Computed values

Calculations on RbLiTa₂O₆ (space group Pmm2) with MACE-MPA-0 (machine-learned potential) yield a G_VRH of 75.59 GPa, a Hill-averaged Young's modulus of 188.6 GPa, a Poisson's ratio (Hill) of 0.247, a longitudinal wave velocity of the polycrystalline aggregate of 5.719 km/s, an aggregate shear-wave velocity VS of 3.314 km/s and a Debye temperature ΘD from the average sound velocity of 462.4 K.
With DFT-PBE, we obtain for GaYN2 (space group P-6m2) a G_VRH of 48.37 GPa, a Hill-averaged Young's modulus of 128.2 GPa, an elastic constant C11 of 172.6 GPa, an elastic constant C12 of 126.9 GPa, an elastic constant C13 of 72.52 GPa and an elastic constant C33 of 211.2 GPa.
With PBE+D3(BJ), we obtain for BiSbSe3 (space group R3m) a G_VRH of 25.38 GPa, a Hill-averaged Young's modulus of 63.00 GPa, an elastic constant C11 of 90.04 GPa, an elastic constant C12 of 24.51 GPa, an elastic constant C13 of 25.70 GPa and an elastic constant C33 of 48.37 GPa.
Calculations on Mn₃PtNi₂Sb₃ (space group P3m1) with SevenNet-0 (machine-learned potential) yield a G_VRH of 22.19 GPa, a Hill-averaged Young's modulus of 62.13 GPa, an elastic constant C11 of 133.8 GPa, an elastic constant C12 of 90.05 GPa, an elastic constant C13 of 87.47 GPa and an elastic constant C33 of 135.4 GPa.
Calculations on Fe₂Au₃Ni₃ (space group P4̄m2) with EAM (force field) yield a G_VRH of 36.99 GPa, a Hill-averaged Young's modulus of 101.8 GPa, an elastic constant C11 of 157.3 GPa, an elastic constant C12 of 126.0 GPa, an elastic constant C13 of 123.8 GPa and an elastic constant C33 of 170.8 GPa.
Experiment gives BP (F-43m) a shear modulus of 136 GPa and a Young's modulus of 362 GPa (polycrystal, nanoindentation). With DFT (LDA), we obtain for wurtzite BP a G_VRH of 169.1 GPa, a Hill-averaged Young's modulus of 384.8 GPa, an elastic constant C11 of 428.1 GPa, an elastic constant C12 of 67.01 GPa and an elastic constant C13 of 30.26 GPa.
With SevenNet-l3i5 (machine-learned potential), we obtain for ZnIn₂HfO₆ (space group P6̄m2) a G_VRH of 31.91 GPa, a Hill-averaged Young's modulus of 89.26 GPa, an elastic constant C11 of 205.7 GPa, an elastic constant C12 of 176.9 GPa, an elastic constant C13 of 102.9 GPa and an elastic constant C33 of 175.2 GPa.
Calculations on MoTiN₂ (space group P6̄m2) with PET-MAD-S 1.6 (machine-learned potential) yield a G_VRH of 171.6 GPa, a Hill-averaged Young's modulus of 414.6 GPa, an elastic constant C11 of 470.2 GPa, an elastic constant C12 of 157.7 GPa, an elastic constant C13 of 91.34 GPa and an elastic constant C33 of 508.0 GPa.
Calculations on B20 OsSi with DFT-PBE yield a G_VRH of 78.41 GPa, a Hill-averaged Young's modulus of 209.4 GPa, an elastic constant C11 of 249.2 GPa, an elastic constant C12 of 192.9 GPa and an elastic constant C44 of 150.9 GPa.
Calculations on Sc₂InN₃ (space group I4/mmm) with SevenNet-l3i5 (machine-learned potential) yield a G_VRH of 108.2 GPa, a Hill-averaged Young's modulus of 271.7 GPa, an elastic constant C11 of 344.9 GPa, an elastic constant C12 of 104.8 GPa, an elastic constant C13 of 117.0 GPa and an elastic constant C33 of 302.8 GPa.
Calculations on MgSnN2 (space group P3m1) with PET-OMat-S+D3(BJ) (machine-learned potential) yield a G_VRH of 59.92 GPa, a Hill-averaged Young's modulus of 154.0 GPa, an elastic constant C11 of 219.9 GPa, an elastic constant C12 of 90.90 GPa, an elastic constant C13 of 65.10 GPa and an elastic constant C33 of 198.8 GPa.
Calculations on Al5GaN6 (space group P31m) with PET-OMat-S (machine-learned potential) yield a G_VRH of 121.7 GPa, a Hill-averaged Young's modulus of 300.5 GPa, an elastic constant C11 of 368.6 GPa, an elastic constant C12 of 122.0 GPa, an elastic constant C13 of 87.59 GPa and an elastic constant C33 of 367.6 GPa.
With rigid-ion Morse (force field), we obtain for ZrGeO4 (space group P21/m) (remark: doubtful: it relaxed to a cell whose proportions differ from the given one's by over 8%) a G_VRH of 57.41 GPa, a Hill-averaged Young's modulus of 152.8 GPa, a Poisson's ratio (Hill) of 0.331, a longitudinal wave velocity of the polycrystalline aggregate of 6.566 km/s, an aggregate shear-wave velocity VS of 3.300 km/s and a Debye temperature ΘD from the average sound velocity of 481.8 K.
Calculations on In₈N₇As (space group R3) with GFN1-xTB (tight binding) (remark: doubtful: it relaxed to a cell whose proportions differ from the given one's by over 8%) yield a G_VRH of 23.97 GPa, a Hill-averaged Young's modulus of 64.76 GPa, an elastic constant C11 of 106.1 GPa, an elastic constant C12 of 47.06 GPa, an elastic constant C13 of 61.72 GPa and an elastic constant C33 of 98.36 GPa.
Calculations on ZnAg₃ (space group Pm3̄m) with CHGNet 0.3.0 (machine-learned potential) yield a G_VRH of 15.09 GPa, a Hill-averaged Young's modulus of 42.86 GPa, an elastic constant C11 of 102.0 GPa, an elastic constant C12 of 83.72 GPa, an elastic constant C44 of 21.07 GPa and a Poisson's ratio (Hill) of 0.420.
As measured, CaZrO3 (Pnma) has a Young's modulus of 180 GPa (ceramic). With MACE-MPA-0+D3(BJ) (machine-learned potential), we obtain for CaZrO₃ (space group R3̄) a G_VRH of 52.95 GPa, a Hill-averaged Young's modulus of 138.7 GPa, an energy per atom referenced to the Pm3̄m structure of -188.5 meV atom⁻¹, a Poisson's ratio (Hill) of 0.309, a longitudinal wave velocity of the polycrystalline aggregate of 6.687 km/s and an aggregate shear-wave velocity VS of 3.513 km/s.
With PET-OMat-S (machine-learned potential), we obtain for Ru3RhCo2Al6 (space group Cmmm) a G_VRH of 111.6 GPa, a Hill-averaged Young's modulus of 279.6 GPa, a Poisson's ratio (Hill) of 0.253, a longitudinal wave velocity of the polycrystalline aggregate of 6.781 km/s, an aggregate shear-wave velocity VS of 3.902 km/s and a Debye temperature ΘD from the average sound velocity of 549.4 K.
With DFT-PBE, we obtain for In₄Sb₃P (space group P4̄3m) (remark: doubtful) a G_VRH of 15.17 GPa, a Hill-averaged Young's modulus of 40.51 GPa, an elastic constant C11 of 56.17 GPa, an elastic constant C12 of 33.20 GPa, an elastic constant C44 of 18.29 GPa and a Poisson's ratio (Hill) of 0.335.
Calculations on MgZnO₂ (space group P3m1) with rigid-ion Morse (force field) yield a G_VRH of 34.36 GPa, a Hill-averaged Young's modulus of 94.94 GPa, an elastic constant C11 of 190.8 GPa, an elastic constant C12 of 126.3 GPa, an elastic constant C13 of 110.3 GPa and an elastic constant C33 of 147.1 GPa.
As measured, SrCl2 (Fm-3m) has a shear modulus of 14.41 GPa (fluorite, single crystal, 298 K, isotropic Hill average from single-crystal elastic constants, Brillouin scattering), a C11 of 70.2 GPa (195 K, ultrasonic pulse echo), a C12 of 16.4 GPa and a C44 of 9.72 GPa (195 K, ultrasonic pulse echo). With DFT-r2SCAN, we obtain for fluorite-type SrCl2 (space group Fm-3m) a G_VRH of 15.17 GPa, a Hill-averaged Young's modulus of 40.19 GPa, an elastic constant C11 of 74.34 GPa, an elastic constant C12 of 20.10 GPa and an elastic constant C44 of 10.07 GPa.
Calculations on NbAs (space group I4₁md) with AM05 yield a G_VRH of 95.57 GPa, a Hill-averaged Young's modulus of 243.0 GPa, an elastic constant C11 of 290.5 GPa, an elastic constant C12 of 149.2 GPa, an elastic constant C13 of 122.4 GPa and an elastic constant C33 of 239.9 GPa.
With PET-MAD-S 1.6 (machine-learned potential), we obtain for Hf₂Nb₂C₃N (space group R3m) a G_VRH of 162.2 GPa, a Hill-averaged Young's modulus of 399.8 GPa, an elastic constant C11 of 463.7 GPa, an elastic constant C12 of 125.4 GPa, an elastic constant C13 of 159.0 GPa and an elastic constant C33 of 427.6 GPa.
In experiments on Au (Fm-3m), the shear modulus is 27 GPa and the Young's modulus is 78 GPa (isotropic). Calculations on 2H-Au with PET-OMat-S (machine-learned potential) yield a G_VRH of 12.84 GPa, a Hill-averaged Young's modulus of 37.32 GPa, an elastic constant C11 of 151.6 GPa, an elastic constant C12 of 134.9 GPa, an elastic constant C13 of 115.4 GPa and an elastic constant C33 of 154.2 GPa.
Calculations on In₃As₂Sb (space group I4̄m2) with PET-MAD-S 1.6 (machine-learned potential) yield a G_VRH of 23.31 GPa, a Hill-averaged Young's modulus of 60.69 GPa, an elastic constant C11 of 86.79 GPa, an elastic constant C12 of 24.57 GPa, an elastic constant C13 of 41.27 GPa and an elastic constant C33 of 71.33 GPa.
Calculations on InGaAl₂Se₆ (space group Cm) with MACE-MPA-0 (machine-learned potential) yield a G_VRH of 13.09 GPa, a Hill-averaged Young's modulus of 32.49 GPa, a Poisson's ratio (Hill) of 0.241, a longitudinal wave velocity of the polycrystalline aggregate of 2.936 km/s, an aggregate shear-wave velocity VS of 1.715 km/s and a Debye temperature ΘD from the average sound velocity of 189.8 K.
With PET-OMat-S (machine-learned potential), we obtain for Cu₅S₃Se₂ (space group R3m) a G_VRH of 12.43 GPa, a Hill-averaged Young's modulus of 35.43 GPa, an elastic constant C11 of 92.37 GPa, an elastic constant C12 of 73.02 GPa, an elastic constant C13 of 65.79 GPa and an elastic constant C33 of 118.4 GPa.
With PET-OMat-S (machine-learned potential), we obtain for W₂MoO₉ (space group Cmmm) a G_VRH of 107.5 GPa, a Hill-averaged Young's modulus of 264.6 GPa, a Poisson's ratio (Hill) of 0.231, a longitudinal wave velocity of the polycrystalline aggregate of 7.527 km/s, an aggregate shear-wave velocity VS of 4.450 km/s and a Debye temperature ΘD from the average sound velocity of 588.7 K.
With MACE-MPA-0 (machine-learned potential), we obtain for Mo₂Co₃Pd₃ (space group Pmmm) a G_VRH of 108.9 GPa and a Hill-averaged Young's modulus of 279.7 GPa.
With GFN1-xTB (tight binding), we obtain for CuAu-ordered InGaP₂ (space group P4̄m2) a G_VRH of 32.92 GPa, a Hill-averaged Young's modulus of 85.74 GPa, an elastic constant C11 of 122.8 GPa, an elastic constant C12 of 36.38 GPa, an elastic constant C13 of 57.21 GPa and an elastic constant C33 of 102.8 GPa.
As measured, GeTe (R3m) has a shear modulus of 23.4 GPa (ultrasonic pulse-echo time of flight) and a Young's modulus of 50.9 GPa (resonant ultrasound spectroscopy at room temperature). Calculations on α-GeTe (space group R3m) with MACE-MPA-0 (machine-learned potential) yield a G_VRH of 14.93 GPa, a Hill-averaged Young's modulus of 38.58 GPa, an elastic constant C11 of 72.86 GPa, an elastic constant C12 of 20.48 GPa, an elastic constant C13 of 20.36 GPa and an elastic constant C33 of 32.19 GPa.
When MgSiN2 (Pna21) is measured, the shear modulus is 113 GPa (powder) and the Young's modulus is 281 GPa (powder). Calculations on chalcopyrite MgSiN2 (space group I-42d) with DFT-PBEsol yield a G_VRH of 96.58 GPa, a Hill-averaged Young's modulus of 245.8 GPa, an elastic constant C11 of 312.2 GPa, an elastic constant C12 of 97.94 GPa and an elastic constant C13 of 156.9 GPa.
Calculations on ZrCrN₂ (space group P3̄m1) with SevenNet-l3i5 (machine-learned potential) (remark: not the ground state) yield a G_VRH of 77.99 GPa, a Hill-averaged Young's modulus of 204.5 GPa, an elastic constant C11 of 269.3 GPa, an elastic constant C12 of 93.01 GPa, an elastic constant C13 of 133.8 GPa and an elastic constant C33 of 419.2 GPa.